First-principles data

r²SCAN run on CuGa₃P₂Se₂ [P4̄m2, No. 115] finished: average volume per atom = 21 Å^3/atom
GGA-PBEsol run on HfPdZn₄ intermetallic [P4/mmm, No. 123] finished: c-axis resistivity–mean free path product = 20.03 10⁻¹⁶ Ω m²
r²SCAN run on Ti₂TaAl₃ intermetallic [P3̄m1, No. 164] finished: E_f = -0.3 eV atom⁻¹
HSE run on KTlAu₄Nb₂S₈ [Pm, No. 6] finished: calculated bandgap = 2.2 eV
PET-OMat-S (machine-learned potential) run on Ba₄SSe₃ [P4/mmm, No. 123], lattice fixed to that of Sr₄SSe₃ finished: lowest Γ-point phonon frequency excluding acoustic modes (imaginary reported as negative) = 31.10 cm^-1
HSE run on NaBeAs [P63/mmc] finished: calculated lowest direct bandgap = 2.196 eV
MACE-MPA-0 (machine-learned potential) run on ytterbium nickel silicide (YbNi₂Si₂) [I4/mmm, No. 139] finished: average volume per atom = 15 Å^3/atom
r²SCAN run on MgHgGe₂As₄ [I4̄, No. 82], +2.4% uniaxial strain parallel to [001] finished: calculated lowest direct bandgap = 0.331 eV
HSE run on magnesium zirconium copper germanide (Mg₂ZrCu₄Ge) [P4/mmm, No. 123] finished: bulk modulus B0 = 87 GPa
GGA-PBEsol run on NaTaF₆ (sodium hexafluorotantalate) [Fm3̄m, No. 225] finished: G_VRH = 10.00 GPa, Young's modulus (Voigt–Reuss–Hill average) = 26.36 GPa, second-order elastic constant C11 = 60.55 GPa, second-order elastic constant C12 = 5.96 GPa, second-order elastic constant C44 = 4.31 GPa
HISS run on BaMn2Bi2 [P-3m1] (remark: not the ground state) finished: average volume per atom = 34 Å^3/atom
GGA-PBEsol run on Al₇P₄Sb₂As [P1, No. 1] (remark: doubtful) finished: effective mass of electrons = 0.31 m0
PET-OMat-S (machine-learned potential) run on aluminum rhodium hydride (AlRhH₆) [R3̄m, No. 166] finished: average volume per atom = 7 Å^3/atom
MS1 run on PdSn2 [I4/mcm] finished: average volume per atom = 21 Å^3/atom; vs lab value: PdSn2 (I41/acd): volume 21.37 Å³/atom (diffraction)
GGA-PBEsol run on PtRh₃ intermetallic [Pm3̄m, No. 221] finished: lowest Γ-point phonon frequency excluding acoustic modes (imaginary reported as negative) = 162.7 cm^-1, electron-phonon coupling parameter = 0.390, electronic mean free path at T = 300 K = 6.785 nm
r²SCAN run on HgZn₃S₂Se₂ [Pm, No. 6], uniaxial [100] strain of +3%, laterally clamped finished: lowest Γ-point phonon frequency excluding acoustic modes (imaginary reported as negative) = 32.54 cm^-1